First-principles data

TiSeHI (space group R3m) by PBE0 -> calculated band gap Eg 2.20 eV
K2Ca2BiAs (space group P4mm) by r2SCAN+D3(BJ)-ATM -> calculated band gap Eg 1.51 eV
CaH2 (space group P42/mnm) by SCAN+rVV10 -> calculated band gap Eg 3.19 eV
SnPb2SiO8 (space group Immm) by HSE06 -> calculated band gap Eg 1.40 eV
BaVNiSb2 (space group I-4m2) by AM05 -> calculated band gap Eg 0.00 eV
Ga4Al3As3Sb4 (space group R3m), on the lattice of Ga4Al3P3Sb4 by r2SCAN (remark: doubtful: the gap is so narrow that the bands may be crossed or inverted) -> calculated band gap Eg 0.02 eV
Ba2OTe (space group P4/nmm), +1.5% shear strain between [001] and [100] by PBEsol+D3(BJ) -> calculated band gap Eg 1.49 eV [observed: Ba2OTe (P4/nmm): optical gap 2.93 eV (for light polarised perpendicular to c, at an unstated temperature, by optical absorption, on a thin flake of a single crystal)]
CaHfNi2 (space group P4/mmm) by mBEEF -> calculated band gap Eg 0.00 eV